{"compound": "TaW₃S₂Se₆", "space_group": "#187", "method": "v2-sregTM", "average DOS within approximately ±0.4 eV of the Fermi level [states/eV per atom]": 0.178}
{"compound": "Hf₇P₃", "space_group": "#186", "method": "HSEsol", "average DOS within approximately ±0.4 eV of the Fermi level [states/eV per atom]": 0.607}
{"compound": "Re₃VS₆Se₂", "space_group": "#156", "method": "r2SCAN meta-GGA", "average DOS within approximately ±0.4 eV of the Fermi level [states/eV per atom]": 0.584, "spin polarization near the Fermi level [%]": 31.37, "maximum spin magnetic moment on a single atom [Bohr magnetons]": 0.859}
{"compound": "W₂Pt₂S₃Se₅", "space_group": "#6", "method": "rev-vdW-DF2", "average DOS within approximately ±0.4 eV of the Fermi level [states/eV per atom]": 0.234}
{"compound": "Y3ZnGa2", "space_group": "I4/mmm", "system": "+3% biaxial strain in the (001) plane, other dimensions held", "method": "GGA-PBEsol", "average DOS within approximately ±0.4 eV of the Fermi level [states/eV per atom]": 0.622, "elastic strain energy [meV/atom]": 17.24, "average in-plane stress (tensile positive) [GPa]": 4.234}
{"compound": "Zr₄NiIn", "space_group": "#124", "system": "pressurized to 6 GPa", "method": "GGA-PBEsol", "average DOS within approximately ±0.4 eV of the Fermi level [states/eV per atom]": 1.270}
{"compound": "Zn4Ga2N", "space_group": "I41/amd", "method": "r2SCAN meta-GGA", "average DOS within approximately ±0.4 eV of the Fermi level [states/eV per atom]": 0.217}
{"compound": "lanthanum copper oxide", "space_group": "#64", "system": "[010] axis strained uniaxially by -1.5%", "method": "GGA-PBEsol", "average DOS within approximately ±0.4 eV of the Fermi level [states/eV per atom]": 0.172, "elastic strain energy [meV/atom]": 1.883, "axial stress under uniaxial loading (tensile positive) [GPa]": -2.672}
{"compound": "HfTaNb₂Ni₄Si₈", "space_group": "#107", "system": "ferromagnetic", "method": "OFR2", "average DOS within approximately ±0.4 eV of the Fermi level [states/eV per atom]": 0.524, "spin polarization near the Fermi level [%]": -8.26, "maximum spin magnetic moment on a single atom [Bohr magnetons]": 0.313}
{"compound": "La₂SbSe", "space_group": "#166", "method": "HSE06 hybrid DFT", "average DOS within approximately ±0.4 eV of the Fermi level [states/eV per atom]": 0.327}
{"compound": "NbNi₂Al₈", "space_group": "#71", "system": "under biaxial strain of +3% in the (100) plane", "method": "optB88-vdW", "remark": "doubtful: the average over energy may be far from the value at the Fermi level itself, and can even change the other way", "average DOS within approximately ±0.4 eV of the Fermi level [states/eV per atom]": 0.319}
{"compound": "inverse trirutile WV₂O₆", "method": "r2SCAN meta-GGA", "average DOS within approximately ±0.4 eV of the Fermi level [states/eV per atom]": 0.368, "spin polarization near the Fermi level [%]": 99.21, "maximum spin magnetic moment on a single atom [Bohr magnetons]": 1.566, "measured": "ordered moment 0.9 μB (for V, neutron powder diffraction)"}
{"compound": "MgCu₅S₅Se", "space_group": "#156", "method": "rSCAN", "average DOS within approximately ±0.4 eV of the Fermi level [states/eV per atom]": 0.667}
{"compound": "Zr₃NbO₈", "space_group": "#25", "method": "r2SCAN meta-GGA", "average DOS within approximately ±0.4 eV of the Fermi level [states/eV per atom]": 0.330}
{"compound": "TaRh", "space_group": "#51", "method": "HSEsol", "average DOS within approximately ±0.4 eV of the Fermi level [states/eV per atom]": 0.629}
{"compound": "AuCu3-type PuAl₃", "method": "r2SCAN meta-GGA", "average DOS within approximately ±0.4 eV of the Fermi level [states/eV per atom]": 0.910, "maximum spin magnetic moment on a single atom [Bohr magnetons]": 5.198}